Calculated properties

Compound; Space group; System; Functional; Remark; Result; lab value
TiIr6Rh; Fm-3m, no. 225; -; MS-B86bl; doubtful; electronic density of states near the Fermi level (within about 0.2 eV) 0.678 states/eV per atom; -
ordered Sr0.5Ca0.5Y2Ag2Au; Imm2, no. 44; -; HISS; -; calculated E_gap 0.00 eV; -
C5N4; R3c, no. 161; under an applied pressure of 2 GPa; HSE06+D3; -; "cell length a 8.489 Å; cell length c 11.14 Å; mass per unit volume 1.663 g/cm^3; mean NN distance 1.183 Å; distance from carbon to the closest atom in its first coordination shell 1.145 Å; maximum first-shell bond length around carbon 1.475 Å"; C5N4 (R3c) at ambient pressure: a = 9.062, c = 11.625 Å
Ga3BN3As; P3m1, no. 156; -; HSE06; -; calculated E_gap 0.00 eV; -
Ge9Sn5; R3m, no. 160; -; r2SCAN; -; "mass per unit volume 5.455 g/cm^3; mean NN distance 2.554 Å; cell length a 4.248 Å; cell length c 72.86 Å; average distance from the Sn site to its 4 nearest neighbors 2.647 Å"; -
NaBrF2; P6_3/mmc, no. 194; -; BLYP; -; lowest q = 0 optical phonon frequency ν_opt (minus sign if imaginary) 38.36 cm⁻¹; -
AgHg2ScSe4; I-42m, no. 121; -; SOGGA; -; lowest q = 0 optical phonon frequency ν_opt (minus sign if imaginary) 16.40 cm⁻¹; -
TiPdS2; P-6m2, no. 187; -; r2SCAN; -; "electronic density of states near the Fermi level (within about 0.2 eV) 0.870 states/eV per atom; average Fermi velocity 2.277 10⁵ m/s; polarization-averaged intraband plasma energy 3.093 eV; intraband plasma frequency ωp (E ∥ ab) 2.632 eV; ħω_p,c 3.853 eV; direction-averaged ρλ 15.33 10⁻¹⁶ Ω m²"; -